Simulation summary

According to r²SCAN+rVV10, CsMnNpS3 (No. 11) has a cell volume per atom of 29.5 Å³/atom.

At the r²SCAN level, Ta3B2As (No. 194) shows a number of 4p electrons per arsenic atom in filled states of 3.6 and a DOS-weighted average of E − E_F over occupied As 4p states of -4.03 eV.

According to r²SCAN+rVV10, GdBi3O4Cl4 (No. 25) has a modulus of elasticity in shear of 35.6 GPa, a Young's modulus of 89.3 GPa, a ν of 0.25, a crystal density of 7.48 g/cc, an incompressibility K of 49.3 GPa and an elastic anisotropy index Aᵁ of 1.6.

At the r²SCAN level, Pd6GaGe (I-42m) shows a CIELAB lightness L* of 82, a CIE 1976 a* coordinate of -2, a b* coordinate in CIELAB colour space of 5 and a CIELAB chroma C* of 6.

According to HSE06, C2H5CuINS (No. 159) has a calculated energy gap of 2.57 eV.

According to r²SCAN, BiMgS2Br (C2/m) has a distance between the nearest magnesium and sulfur atoms of 2.55 Å, a distance between the nearest bismuth and sulfur atoms of 2.59 Å and a distance between the nearest magnesium and bromine atoms of 2.68 Å.

At the r²SCAN+U level, RbVF4 (Cmmm) shows a density of states effective mass for electrons of 21 m_e, an effective conduction band density of states (300 K) of 2.4e+21 cm⁻³, a ΔE to next CB (same spin) of 1.29 eV, a hole DOS effective mass of 31 m_e, a valence band effective density of states N_v at room temperature of 4.3e+21 cm⁻³ and a splitting between the top valence band and the next same-spin band of 0.13 eV.

According to r²SCAN, ZrCu2Zn (No. 216) has a cell volume per atom of 14.6 Å³/atom. Experimentally, ZrCu2Zn (Fm-3m) has a volume of 14.75 Å³/atom (diffraction).

According to r²SCAN+rVV10, HgSn2Bi2 (No. 139) has a formation energy per atom of 0.17 eV/atom.

According to r²SCAN, TiWB2 (No. 26) has an electronic density of states N(E_F) with SO coupling of 0.16 per eV per atom and an E_coh with spin-orbit coupling of 6.96 eV/atom.

At the r²SCAN + spin-orbit coupling level, C2H6N4NaO4P (No. 15) shows an E_g (r2SCAN+SOC) of 5.42 eV.

According to r²SCAN shifted to the HSE06 gap, Sr2BiRhO6 (No. 12) has a calculated absorption onset relative to the band gap of 0.41 eV, a photon energy at which the direct absorption coefficient reaches 10 μm⁻¹ of 1.52 eV, a direct contribution to the absorption coefficient at 589 nm of 59 per μm and a theoretical maximum power conversion efficiency of a 0.5 μm thick solar cell from direct absorption of 22.0 %.

At the r²SCAN level, Sc2MgAu (No. 123) shows a CIELAB lightness L* of 75, a CIE 1976 a* coordinate of 3, a b* coordinate in CIELAB colour space of 1 and a CIELAB chroma C* of 4.

At the r²SCAN level, Cu2U3Se7 (No. 173) shows an average atomic basin volume of copper from Bader analysis of 13.5 Å3, an average atomic basin volume of uranium from Bader analysis of 20.5 Å3 and an average atomic basin volume of selenium from Bader analysis of 26.2 Å3.

According to r²SCAN, NiGe2P3 (No. 44) has a Ni 3d PDOS at E_F (states/eV/Ni atom) of 0.61, a Ge 4s PDOS at E_F (states/eV/Ge atom) of 0.012, a Ge 4p PDOS at E_F (states/eV/Ge atom) of 0.071 and a P 3p PDOS at E_F (states/eV/P atom) of 0.18.

According to r²SCAN+rVV10, BaZrSb2 (R-3m) has a principal EFG component V_zz at the Ba site of -3.04 ×10²¹ V/m², a Ba quadrupolar asymmetry parameter η_Q of 0.00, a Ba quadrupolar coupling magnitude of 17.3 MHz, a highest Ba NQR frequency of 8.67 MHz, a principal EFG component V_zz at the Zr site of -2.35 ×10²¹ V/m² and a Zr quadrupolar asymmetry parameter η_Q of 0.00.